First-principles data

crystal & symmetry & method & result & experiment \\
\hline
Mn3Si & #225 & r2SCANh & unit cell dimension a 6.066 Å & a = 5.722 Å (DO3) \\
siderite (FeCO3) & - & HSE06 hybrid DFT & unit cell dimension a 4.691 Å; cell length c 15.465 Å & a = 4.688, c = 15.372 Å (calcite structure, hexagonal setting, powder X-ray diffraction) \\
body-centered cubic Li & - & optB88-vdW & unit cell dimension a 3.424 Å & a = 3.51 Å (298 K) \\
CaMn2O4 & Pbcm & BEEF-vdW & unit cell dimension a 3.252 Å; lattice constant b 10.146 Å; cell length c 9.757 Å & a = 3.147, b = 9.953, c = 9.672 Å (20 K, diffraction, on the paper's own axes) \\
LaB6 & #221 & HSE06 hybrid DFT & unit cell dimension a 4.137 Å & a = 4.153 Å (cubic, CsCl type) \\
NaFeO2 & Pna21 & vdW-DF-cx & unit cell dimension a 5.657 Å; lattice constant b 7.067 Å; cell length c 5.405 Å & a = 5.672, b = 7.136, c = 5.377 Å (diffraction, on the paper's own axes) \\
WB4 & #194 & HSE06 hybrid DFT & unit cell dimension a 2.941 Å; cell length c 10.927 Å & - \\
Ni2MnGa & Fm-3m & OFR2 & unit cell dimension a 5.727 Å & a = 5.832 Å (L2_1, 298 K, X-ray diffraction) \\
chalcopyrite ZnGeP2 & #122 & vdW-DF3-opt2 & unit cell dimension a 5.464 Å; cell length c 10.772 Å & a = 5.46, c = 10.71 Å (chalcopyrite, 298 K) \\
tetragonal CsO2 & I4/mmm & revPBE & unit cell dimension a 4.610 Å; cell length c 7.614 Å & a = 4.459, c = 7.332 Å (290 K, time-of-flight neutron powder diffraction) \\
NbSe3 & #11 & HSE06+D3 & unit cell dimension a 9.764 Å; lattice constant b 3.430 Å; cell length c 15.131 Å; β angle 107.82 degrees & - \\
CsBa2SnS4Cl & P21/c & rVV10 & unit cell dimension a 10.049 Å; lattice constant b 8.910 Å; cell length c 12.586 Å; β angle 90.71 degrees & - \\